Calculated properties

At the HSE06 level, the (100) ReSrO<sub>3</sub> surface (space group C2/m, No. 12) (12.3 Å thick film) shows a valence band maximum below the vacuum level of 3.91 eV.
According to r2SCAN, the (10-10) MnBaP<sub>2</sub>Se<sub>8</sub> surface (space group P-3, No. 147) (15.8 Å thick film) has a valence band maximum below the vacuum level of 5.92 eV.
At the HSE06 level, a (001) film of RbNaCdO2 (about 7 Å thick (on the ordered crystal's own axes), with Tl for the outermost Rb) shows a valence band maximum below the vacuum level of 4.81 eV.
According to r2SCAN, the (11-20) Zn<sub>3</sub>MgSe<sub>3</sub>Te surface (space group R3m, No. 160) (10.3 Å thick film) has a valence band maximum below the vacuum level of 5.72 eV.
At the r2SCAN level, the (100) Ga<sub>3</sub>In<sub>2</sub>As<sub>2</sub>Sb<sub>3</sub> surface (space group Imm2, No. 44) (4.3 Å thick film) shows a valence band maximum below the vacuum level of 4.90 eV.
According to PBEsol, the (010) surface of LuO2 (space group C2/m) (5.3 Å film) has a valence band maximum below the vacuum level of 3.89 eV.
According to HISS, a (001)-cut slab of PbF<sub>3</sub> (ca. 9 Å thick, outermost fluorine exchanged for bromine) has a valence band maximum below the vacuum level of 8.60 eV.
At the MS2 level, the (010) SnSrS<sub>2</sub> surface (space group Cm, No. 8) (8.8 Å thick film) shows a valence band maximum below the vacuum level of 3.59 eV.
According to r2SCAN, the (010) CdBeSe<sub>2</sub> surface (space group Pmc2<sub>1</sub>, No. 26) (20.9 Å thick film) has a valence band maximum below the vacuum level of 5.69 eV.
At the HSEsol+SOC level, the (11-20) surface of InAlPSb (space group R3m) (10.5 Å film) shows a valence band maximum below the vacuum level of 5.01 eV.
According to HLE16, the (11-20) surface of LiAgC2 (space group P-6m2) (9.4 Å film) has a valence band maximum below the vacuum level of 7.04 eV.
According to r2SCAN, the (11-20) Cd<sub>3</sub>MgS<sub>3</sub>Se surface (space group P3m1, No. 156) (4.1 Å thick film) has a valence band maximum below the vacuum level of 6.44 eV.
At the HSE06 level, the (10-10) RhAgRb<sub>2</sub>Cl<sub>6</sub> surface (space group P-3m1, No. 164) (12.0 Å thick film) shows a valence band maximum below the vacuum level of 6.07 eV.
According to SCAN, the (010) MgSiPAs surface (space group Cc, No. 9) (8.3 Å thick film) has a valence band maximum below the vacuum level of 5.38 eV.
According to r2SCAN, the (001) MnMgF<sub>4</sub> surface (space group C2/c, No. 15) (7.3 Å thick film) has a valence band maximum below the vacuum level of 6.24 eV.
According to PBEsol+D3, a 2D slab of GaAuTe<sub>2</sub> (space group Ibam, No. 72) (1L) has a valence band maximum below the vacuum level of 5.17 eV.
According to EV93, the (11-20) hexagonal Gd<sub>2</sub>O<sub>3</sub> surface (7.4 Å thick film) has a valence band maximum below the vacuum level of 3.55 eV.
According to PBEsol, the (100) In<sub>3</sub>P<sub>2</sub>As surface (space group C2, No. 5) (12.6 Å thick film) has a valence band maximum below the vacuum level of 5.05 eV.
At the PBEsol level, the (10-10) MnFrBr<sub>3</sub> surface (space group P6<sub>3</sub>/mmc, No. 194) (6.6 Å thick film) (remark: not the ground state) shows a valence band maximum below the vacuum level of 4.38 eV.
At the HSE06+D3 level, a 2D slab of Sn<sub>2</sub>Ge<sub>2</sub>S<sub>3</sub>Se<sub>5</sub> (space group Pm, No. 6) (1L) (remark: doubtful) shows a valence band maximum below the vacuum level of 6.60 eV.
According to BEEF-vdW, the (100) surface of SrGeOSe2 (space group P212121) (4.6 Å film) has a valence band maximum below the vacuum level of 5.77 eV.
Experiment gives ZrSe2 (P-3m1) an ionisation energy of 6.12 eV (single crystal, (001) face, photoemission). At the HSE06+D3 level, a 2D slab of ZrSe<sub>2</sub> (space group R-3m, No. 166) (1L) shows a valence band maximum below the vacuum level of 6.18 eV.
At the LDA level, a two-dimensional structure of Sb₂SSeTe (space group Cm) (2 layers) (remark: doubtful) shows a valence band maximum below the vacuum level of 5.60 eV.
At the r2SCAN level, the (11-20) surface of Ca2Cu2PAs (space group P-6m2) (6.1 Å film) shows a valence band maximum below the vacuum level of 4.22 eV.